PET-MAD-S 1.6 (machine-learned potential) gives HfZrSi₂O₈ (I-4m2) (uniaxial strain ∥ [100]: +2.4%, transverse dimensions constant) an elastic strain energy of 7.529 meV atom⁻¹ and a uniaxial stress (tension positive) of 8.851 GPa.
LAK predicts that Co3Sn2S2 (R-3m) has a theoretical E_gap of 0.00 eV. In the lab, it shows a band gap of 0 eV (a metal, no gap).
HSE06@PBE predicts that HfZrSnGeO₈ (Pm) has a theoretical minimum vertical band gap of 3.856 eV.
GGA-PBEsol predicts that Li2TiSiO5 (P4/nmm) (+1.5% biaxial strain in the (001) plane) has a lattice parameter along the a axis of 6.530 angstrom, a unit-cell parameter c of 4.290 angstrom, a density of 3.083 g/cc, a mean distance to the closest neighbouring atom of 1.749 angstrom, a shortest Si nearest-neighbour distance of 1.644 angstrom and a maximum first-shell Si–neighbour separation r_max of 1.644 angstrom. Measurements on unstrained Li2TiSiO5 (P4/nmm) find a = 6.438, c = 4.4 Å (X-ray powder diffraction).
GW (G0W0 from PBE) gives HfSSe (P3m1) a theoretical minimum vertical band gap of 2.382 eV.
GGA-PBEsol gives HfWC2 (P4/mmm) a near-Fermi-level density of states (DOS, window half-width ≈ 0.2 eV) of 0.349 states/eV per atom, a mean carrier speed at the Fermi energy of 7.784 10⁵ m/s, an arithmetic mean of the Voigt and Reuss shear moduli of 212.8 GPa, a Young's modulus (Voigt–Reuss–Hill average) of 523.0 GPa, a single-crystal elastic constant C11 of 571.3 GPa and a single-crystal elastic constant C12 of 265.7 GPa.
PBE+U predicts that LiFe₃O₂F₆ (P2₁/c) has a lattice parameter along the a axis of 5.558 angstrom, a b-axis length of 4.696 angstrom, a unit-cell parameter c of 10.32 angstrom and an angle between the a and c axes of the conventional cell of 96.00 degrees.
PET-MAD-S 1.6+D3(BJ) (machine-learned potential) gives ordered Sc₀.₅Al₀.₅N (Cm) an atomic volume of 12.1 Å^3/atom.
GGA-PBEsol predicts that B₃PAsSb (P3m1) has an orientationally averaged effective hole mass (harmonic average) of 0.264 m_0.
r²SCAN gives MgLaYO4 (I4mm) an enthalpy of formation of -3.48 eV atom⁻¹.
GGA-PBEsol predicts that Mg₂ZnO₃ (Immm) has an enthalpy of formation of -2.43 eV atom⁻¹.
GGA-PBE predicts that ScSi₂NbO₈ (I-4m2) (+1.2% isotropic strain within the (001) plane) has an elastic strain energy of 3.037 meV atom⁻¹ and an average in-plane stress (tensile positive) of 3.909 GPa.
CHGNet 0.3.0 (machine-learned potential) gives rutile HfO₂ (uniaxial [110] strain of +1%) an atomic volume of 12.8 Å^3/atom. In the lab, unstrained HfO2 (P21/c) shows a volume of 11.53 Å³/atom (diffraction).
PET-OMat-S (machine-learned potential) gives Mn₂Fe₂PtNi₃ (Amm2) an atomic volume of 12.4 Å^3/atom.
LDA predicts that ordered TlCl₀.₅I₀.₅ (R-3m) (at the lattice parameters of K₂ClI) has a lowest zone-center optical phonon frequency (negative if imaginary) of 39.55 cm^-1.
GGA-PBEsol gives In4PAs2Sb (R3m) a density of 5.444 g/cc, a mean distance to the closest neighbouring atom of 2.625 angstrom, a lattice parameter along the a axis of 4.343 angstrom, a unit-cell parameter c of 42.69 angstrom and a mean distance d_avg of the 4 nearest atoms from the In site of 2.664 angstrom.